Cs₃LuBr₆ (Fm3̄m) by PET-OMAD-S (machine-learned potential) -> formation energy -1.81 eV per atom
W₃Zr₄MoSi₈ (Pm) by DFT (LDA) -> formation energy -0.49 eV per atom
LuSi₂NbO₈ (I4̄m2) by MACE-MPA-0+D3(BJ) (machine-learned potential) -> formation energy -3.12 eV per atom
Ge3Si7 (R3m) by PET-OMAD-S (machine-learned potential) -> formation energy 0.01 eV per atom
Rb2KAlF6 (Fm-3m) by revPBE+D3(BJ) -> formation energy -3.18 eV per atom
GeSSe (P3m1) by PBE+D3(BJ) -> formation energy -0.23 eV per atom
spinel zinc indate by DFT-PBEsol -> formation energy -1.60 eV per atom
copper(II) selenide (CuSe) (P4/nmm) by r2SCAN+D3(BJ) -> formation energy -0.11 eV per atom; vs observed: CuSe (P63/mmc): formation enthalpy -39.6 kJ/mol (at 298 K, by calorimetry)
Ga₆N₅P (Cm) by DFT (LDA) (remark: doubtful: it includes the strain energy of another functional's geometry) -> formation energy -0.72 eV per atom
In₂GaAlS₆ (P6̄m2) by DFT-PBE -> formation energy -0.61 eV per atom
In₇N₂P₃As₂ (Imm2) by PW91 -> formation energy -0.08 eV per atom
BaDyFe4O7 (P21) by PBE+U -> formation energy -2.27 eV per atom
CoPdNi2 (I-4m2) by PET-OMat-S (machine-learned potential) -> formation energy 0.04 eV per atom
Hf2WNb2N5 (Immm) by DFT-PBE (remark: doubtful: it includes the strain energy of another functional's geometry) -> formation energy -1.01 eV per atom
Zn₃GaAlO₆ (R3m) by DFT-PBE (remark: doubtful: it includes the strain energy of another functional's geometry) -> formation energy -1.93 eV per atom
AuCrS2 (R-3m) by DFT-PBEsol -> formation energy -0.51 eV per atom